crystal  symmetry  case  theory  remark  result  measured
L12 GaFe3  -  +4.5% shear strain between [001] and [110]  r²SCAN+SOC  -  electronic DOS in a window of about ±0.2 eV centered on the Fermi energy 0.427 states/eV per atom; maximum local spin moment 2.559 μ_B; maximum absolute m_orb over all atomic sites 0.048 μ_B  unstrained GaFe3 (Fm-3m): ordered moment = 1.7 μB (for Fe)
RuY2Si  P4/mmm, #123  -  revTPSS  -  electronic DOS in a window of about ±0.2 eV centered on the Fermi energy 0.448 states/eV per atom; average Fermi velocity 5.448 10⁵ m/s  -
Sc3Se2S2  C2/m, #12  +3% biaxial strain in the (001) plane  PBEsol  -  electronic DOS in a window of about ±0.2 eV centered on the Fermi energy 0.304 states/eV per atom; strain energy per atom 16.86 meV atom⁻¹; average in-plane normal stress (+ tensile, − compressive) 4.165 GPa  -
Ir5TiP  P4/mmm, #123  -  vdW-DF-C09  -  electronic DOS in a window of about ±0.2 eV centered on the Fermi energy 0.509 states/eV per atom  -
bcc Nb  -  +1% biaxial strain in the (001) plane  vdW-DF-cx  -  electronic DOS in a window of about ±0.2 eV centered on the Fermi energy 1.545 states/eV per atom; average Fermi velocity 5.528 10⁵ m/s; strain energy per atom 2.817 meV atom⁻¹; average in-plane normal stress (+ tensile, − compressive) 2.272 GPa  -
LaPtNAs  P4/nmm  -  HSE06  -  electronic DOS in a window of about ±0.2 eV centered on the Fermi energy 0.273 states/eV per atom; C11 26.91 GPa; C12 219.6 GPa; C13 118.3 GPa; C33 285.6 GPa; C44 61.37 GPa  -
LaHfIr2  P4/mmm  -  SG4  -  electronic DOS in a window of about ±0.2 eV centered on the Fermi energy 0.801 states/eV per atom; average Fermi velocity 3.500 10⁵ m/s; G_VRH 47.98 GPa; Hill-averaged Young's modulus 130.6 GPa; C11 197.2 GPa; C12 118.3 GPa  -
AgY2  I4/mcm, #140  -  optB88-vdW  -  electronic DOS in a window of about ±0.2 eV centered on the Fermi energy 1.919 states/eV per atom  -
SnZnRhIr  F-43m, #216  -  HSE06  -  electronic DOS in a window of about ±0.2 eV centered on the Fermi energy 0.353 states/eV per atom; average Fermi velocity 5.190 10⁵ m/s  -
Pt6MoZn  P4/mmm, #123  on the lattice of MgMoPt6  PBEsol  -  electronic DOS in a window of about ±0.2 eV centered on the Fermi energy 0.675 states/eV per atom  -
In2La6NO  Fm-3m, #225  on the lattice of La6Al2NO  LDA  doubtful  electronic DOS in a window of about ±0.2 eV centered on the Fermi energy 0.527 states/eV per atom  -
Fe2LaC2  I4/mmm, #139  -  PBEsol  -  electronic DOS in a window of about ±0.2 eV centered on the Fermi energy 0.680 states/eV per atom; G_VRH 90.88 GPa; Hill-averaged Young's modulus 231.4 GPa; C11 313.6 GPa; C12 96.12 GPa; C13 118.6 GPa  -